Calculated properties

* CsCl-type CoSi [Pm-3m, no. 221]: MACE-MPA-0 (machine-learned potential) (remark: without LO-TO splitting) highest Γ-point phonon frequency 296 cm⁻¹ [lab value: CoSi (B20 cubic, P213): highest zone-centre phonon = 423.4 cm⁻¹ (single crystal, 40 K, inelastic neutron scattering)]
* tetragonal AgCu2Ni [P4/mmm, no. 123]: PET-OMat-S (machine-learned potential) lowest ω_opt(Γ) (< 0 if imaginary) 121.8 cm⁻¹
* orthorhombic Cs3Ni2O4 [F222, no. 22]: PBE+U largest on-site spin moment 1.830 μB
* orthorhombic GeO6Si2 [C222, no. 21], under biaxial strain of +3.6% in the (100) plane: DFT (r2SCAN) CBM effective mass 0.52 m_e
* rock-salt NZr, -1% axial strain in the [110] direction: DFT-PBEsol crystal density 7.479 g/cc, average nearest-neighbor distance ⟨dNN⟩ 2.267 Å, smallest first-neighbour distance of nitrogen 2.267 Å, distance from N to its farthest first-shell neighbor 2.274 Å, mean lateral strain ε_lat 0.297 % [lab value: unstrained NZr (Fm-3m): density = 7.35 g/cm³ (theoretical full density)]
* orthorhombic PtRu11 [Pmm2, no. 25], -0.75% axial strain in the [100] direction: GFN1-xTB (tight binding) E(ε) − E(0) 0.754 meV atom⁻¹, stress along the uniaxial loading direction (positive for tension) -2.547 GPa
* orthorhombic NaO3Ta [Pnma, no. 62], pressure: 8 GPa: DFT-PBEsol distance from Na to its farthest first-shell neighbor 2.669 Å, volume change -5.494 %
* tetragonal Ba2MnO6Ti [P4/mmm, no. 123]: DFT-PBE (remark: not the ground state; doubtful) electronic density of states near the Fermi level (within about 0.2 eV) 0.119 states/eV per atom, spin polarization around the Fermi energy 98.56 %
* hexagonal CMoSZr [P-6m2, no. 187]: DFT-PBEsol electronic density of states near the Fermi level (within about 0.4 eV) 0.525 states/eV per atom
* rhombohedral B2S3 [R-3c, no. 167]: r²SCAN+rVV10 (remark: without LO-TO splitting) highest Γ-point phonon frequency 875 cm⁻¹
* InAlAsSb [R3m], -3.6% biaxial strain in the (0001) plane: r²SCAN+D3(BJ) calculated smallest valence-to-conduction band gap at the same k-point 0.424 eV
* calcite-type CNiO3, uniaxial strain ∥ [11-20]: +2%, transverse dimensions constant: PET-OMat-S (machine-learned potential) E(ε) − E(0) 3.181 meV atom⁻¹, stress along the uniaxial loading direction (positive for tension) 5.224 GPa
* WMoS2Se2 [P-6m2]: optB86b-vdW (remark: without LO-TO splitting) highest Γ-point phonon frequency 448 cm⁻¹
* NbAl5 [P6322]: PET-OMat-S (machine-learned potential) ΔEf -0.22 eV atom⁻¹
* hexagonal AlAs6B5 [P-62m, no. 189]: rVV10 lowest ω_opt(Γ) (< 0 if imaginary) -134.9 cm⁻¹
* monoclinic ordered Si0.5Ge0.5 [Cm, no. 8], under biaxial strain of -0.8% in the (001) plane: CHGNet 0.3.0 (machine-learned potential) mean atomic volume 21.9 A^3/atom